First-principles data

| Crystal | Symmetry | System | Functional | Result | observed |
|---|---|---|---|---|---|
| HfPtSi | Pnma | +0.5% biaxial strain in the (001) plane | PBEsol | lattice parameter along the a axis 6.563 Å; lattice constant b 3.885 Å; c lattice constant 7.474 Å; density ρ 14.00 g/cm^3; average nearest-neighbor distance 2.550 Å; minimum first-shell distance around Pt 2.462 Å | HfPtSi (Pnma): a = 6.55, b = 3.881, c = 7.505 Å (quoted from experiment, on the paper's own axes) |
| SnS | - | ultrathin sheet | PBEsol | lattice parameter along the a axis 4.040 Å; lattice constant b 4.100 Å; average nearest-neighbor distance 2.557 Å; vertical distance between the top and bottom atoms 2.836 Å; minimum first-shell distance around S 2.557 Å; maximum distance from S to its first-shell neighbors 2.773 Å | - |
| RuNi3Si8 | C2/m | P = 4.5 GPa | PBEsol | lattice parameter along the a axis 12.73 Å; lattice constant b 3.791 Å; c lattice constant 6.633 Å; density ρ 5.282 g/cm^3; average nearest-neighbor distance 2.322 Å; average nearest-neighbor distance at the 8-coordinate Ni site 2.323 Å | - |
| Pt4Zn3Ga3 | P2/m | biaxially strained by +0.8% in the (001) plane | PBE | lattice parameter along the a axis 5.337 Å; lattice constant b 4.291 Å; c lattice constant 7.345 Å; density ρ 11.71 g/cm^3; average nearest-neighbor distance 2.549 Å; minimum first-shell distance around Pt 2.509 Å | - |
| Li2Zn2PAs | R3m | - | PBE | lattice parameter along the a axis 4.146 Å; c lattice constant 20.30 Å; density ρ 4.129 g/cm^3; average nearest-neighbor distance 2.513 Å; minimum first-shell distance around Zn 2.484 Å; maximum distance from Zn to its first-shell neighbors 2.935 Å | - |
| Mn2AlB2 MAB phase | Cmmm | +1% uniaxial strain along [100] | PBE | lattice parameter along the a axis 2.922 Å; lattice constant b 11.02 Å; c lattice constant 2.826 Å; density ρ 5.784 g/cm^3; average nearest-neighbor distance 2.011 Å; minimum first-shell distance around Al 2.274 Å | Mn2AlB2 (orthorhombic Fe2AlB2-type MAB phase, Cmmm): a = 2.918, b = 11.038, c = 2.893 Å (single crystal, on the paper's own axes) |
| InGaAl2N4 | Pm | biaxially strained by +0.75% in the (010) plane | PBEsol | lattice parameter along the a axis 5.292 Å; lattice constant b 3.203 Å; c lattice constant 5.658 Å; density ρ 5.099 g/cm^3; average nearest-neighbor distance 1.933 Å; minimum first-shell distance around N 1.872 Å | - |
| Ti8Mn2NiCu | P4/mmm | - | PBE | lattice parameter along the a axis 3.007 Å; c lattice constant 19.59 Å | - |
| PtPdSi2 | Pmn21 | -1.2% [100] uniaxial strain | PBEsol | lattice parameter along the a axis 3.492 Å; lattice constant b 5.575 Å; c lattice constant 6.022 Å; density ρ 10.13 g/cm^3; average nearest-neighbor distance 2.427 Å; minimum first-shell distance around Pd 2.418 Å | - |
| LuFe6Ge3Si3 | P-6m2 | +0.8% uniaxial strain along [0001] | PBEsol | lattice parameter along the a axis 4.928 Å; c lattice constant 7.867 Å; density ρ 8.151 g/cm^3; average nearest-neighbor distance 2.439 Å; minimum first-shell distance around Lu 2.712 Å; maximum distance from Lu to its first-shell neighbors 3.135 Å | - |
| HfZr4O10 | R-3m | at 15 GPa | r2SCAN | lattice parameter along the a axis 3.533 Å; c lattice constant 43.27 Å; density ρ 7.493 g/cm^3; average nearest-neighbor distance 2.160 Å; minimum first-shell distance around Zr 2.164 Å; maximum distance from Zr to its first-shell neighbors 2.169 Å | - |
| Pd3P | Pnma | - | r2SCAN | lattice parameter along the a axis 6.004 Å; lattice constant b 7.481 Å; c lattice constant 5.235 Å; density ρ 9.893 g/cm^3; average nearest-neighbor distance 2.321 Å; minimum first-shell distance around Pd 2.310 Å | a = 5.971, b = 7.445, c = 5.166 Å (diffraction, on the paper's own axes), density 10.275 g/cm³ (x-ray) |
| InGaAlSb3 | Cm | - | PBEsol | lattice parameter along the a axis 14.67 Å; lattice constant b 4.424 Å; c lattice constant 6.262 Å; density ρ 5.211 g/cm^3; average nearest-neighbor distance 2.677 Å; lattice parameter β (conventional cell) 115.2 deg | - |
| GdWC4 | Pbam | - | PBE+U | lattice parameter along the a axis 7.037 Å; lattice constant b 12.65 Å; c lattice constant 2.973 Å | - |
| La2MnFeSi2 | P-4m2 | - | PBEsol | lattice parameter along the a axis 4.054 Å; c lattice constant 7.096 Å; density ρ 6.333 g/cm^3; average nearest-neighbor distance 2.570 Å | - |
| Sr2BiCrO5 | Ima2 | - | PBE+U | lattice parameter along the a axis 15.70 Å; lattice constant b 6.260 Å; c lattice constant 6.424 Å | - |
| Ba3ZrTi2O9 | Pmm2 | - | PBE | lattice parameter along the a axis 4.098 Å; lattice constant b 12.15 Å; c lattice constant 4.209 Å; density ρ 5.886 g/cm^3; average nearest-neighbor distance 2.129 Å | - |
| Mg2CdHgTe4 | Cm | biaxially strained by +1.5% in the (001) plane | PBEsol | lattice parameter along the a axis 15.42 Å; lattice constant b 4.664 Å; c lattice constant 7.783 Å; density ρ 5.277 g/cm^3; average nearest-neighbor distance 2.803 Å; minimum first-shell distance around Te 2.793 Å | - |
| Mo3SnTe8 | Pmm2 | - | rev-vdW-DF2 | lattice parameter along the a axis 3.512 Å; lattice constant b 15.24 Å; c lattice constant 6.089 Å; density ρ 7.271 g/cm^3; average nearest-neighbor distance 2.780 Å; minimum first-shell distance around Mo 2.726 Å | - |
| Ag2ZnIn2S5 | P3m1 | +1.5% biaxial strain in the (0001) plane | PBE+D3(BJ) | lattice parameter along the a axis 4.021 Å; c lattice constant 35.28 Å; density ρ 4.512 g/cm^3; average nearest-neighbor distance 2.427 Å; minimum first-shell distance around Ag 2.382 Å; maximum distance from Ag to its first-shell neighbors 2.633 Å | - |
| NbMo3S8 | P-6m2 | +1.5% [0001] uniaxial strain | PBE+D3(BJ) | lattice parameter along the a axis 3.184 Å; c lattice constant 24.33 Å; density ρ 4.954 g/cm^3; average nearest-neighbor distance 2.416 Å; minimum first-shell distance around S 2.407 Å; maximum distance from S to its first-shell neighbors 2.443 Å | - |
| β-GaTe | - | - | PBE+D3(BJ) | lattice parameter along the a axis 4.076 Å; c lattice constant 16.67 Å; density ρ 5.463 g/cm^3; average nearest-neighbor distance 2.559 Å | a = 4.02, c = 16.71 Å (hexagonal, layered); GaTe (monoclinic, C2/m): density 5.44 g/cm³ |
| NbW3Se8 | Imm2 | at 4 GPa | PBE+D3(BJ) | lattice parameter along the a axis 3.274 Å; lattice constant b 24.44 Å; c lattice constant 5.671 Å; density ρ 9.340 g/cm^3; average nearest-neighbor distance 2.527 Å; minimum first-shell distance around Se 2.521 Å | - |
| KMn7O12 | Im-3 | - | PBE+U | lattice parameter along the a axis 7.482 Å | - |